Simulation summary

Formula	Space group	Case	Functional	Volume per atom [A^3/atom]	observed
intermetallic Ta2TiCo9	#164	biaxially strained by -1.5% in the (0001) plane	DFT (r2SCAN)	11.2	-
intermetallic AuGa	#187	-	N12	19.0	AuGa (Pnma): volume = 17.14 Å³/atom (diffraction)
indium gallium cadmium oxide InGaCdO4	#160	-	PET-MAD-S 1.6 (machine-learned potential)	12.7	-
dizirconium silicide	#140	-	hybrid DFT (HSE06)	19.3	volume = 19.39 Å³/atom (diffraction)
Al5PAsSb3	#44	-	SevenNet-l3i5+D3(BJ) (machine-learned potential)	25.9	-
ZrVNb2N4	Pmm2	-	MACE-MPA-0 (machine-learned potential)	10.7	-
Hg2Zn4S5Se	#160	biaxially strained by +2% in the (0001) plane	DFT (LDA)	21.6	-
Co2HfSi2	I4/mmm	-1% biaxial strain in the (110) plane	hybrid DFT (HSE06)	12.8	-
calcium aluminum lead oxide Ca6AlPbO2	#225	-	DFT (r2SCAN)	22.5	-
Ga6N2SbAs3	#1	-	hybrid DFT (HSE06)	19.2	-
lanthanum copper oxytelluride	#129	-	SevenNet-0 (machine-learned potential)	20.7	-
AgGaSe2	P42/m	-	DFT-PBEsol	29.7	AgGaSe2 (I-42d): volume = 24.42 Å³/atom (diffraction)
intermetallic HfAu4Zn	#2	-	optPBE-vdW	18.2	-
Cs2MgZnAg2Se4	#21	-	DFT-PBEsol	28.5	-
tetragonal lanthanum vanadate	#141	-	DFT (r2SCAN)	15.2	LaVO4 (P21/c): volume = 13.90 Å³/atom (293 K, diffraction)
strontium platinum antimonide SrPtSb2	#65	-	OFR2	26.8	-
half-Heusler ErPdBi	-	-	DFT (r2SCAN)	24.7	-
Sc3Sb2Se	#71	-3.6% [100] uniaxial strain	r2SCAN+SOC	23.4	-
YZrCu2	Amm2	-	DFT-PBEsol	18.7	-
CuPb2P3	Imm2	-	PET-OMAD-S (machine-learned potential)	24.0	-
rhodium metal	-	-	GFN1-xTB (tight binding)	14.2	volume = 13.75 Å³/atom (diffraction)
Mo2SiC	#44	-	PET-MAD-S 1.6 (machine-learned potential)	12.0	-
TiSi4C5	#119	-	PET-MAD-S 1.6+D3(BJ) (machine-learned potential)	10.8	-
Zn2Cd4SeTe5	#156	biaxially strained by +1.5% in the (0001) plane	BEEF-vdW	34.4	-
MgZn5S2Se2Te2	#5	-	hybrid DFT (HSE06)	24.4	-
lithium thallium sulfide LiTlS	#129	-	rev-vdW-DF2	21.7	-
Ge2BiAsTe5	#8	-	hybrid DFT (HSE06)	31.6	-
hafnium niobium molybdenum carbide Hf4NbMoC6	#12	-	SOGGA11	12.0	-
barium rhodium gallium arsenide BaRh2GaAs	#107	biaxially strained by -1% in the (100) plane	SevenNet-0 (machine-learned potential)	21.3	-
HfNH	F-43m	-	DFT (LDA)	9.8	-
Cd5S2Se2Te	#119	-	PET-OMat-S (machine-learned potential)	29.5	-
K2NiF4-type dicalcium silicate	#139	+1.6% [110] uniaxial strain	r2SCAN+D4	10.6	unstrained Ca2SiO4 (P21/c): volume = 12.33 Å³/atom (diffraction)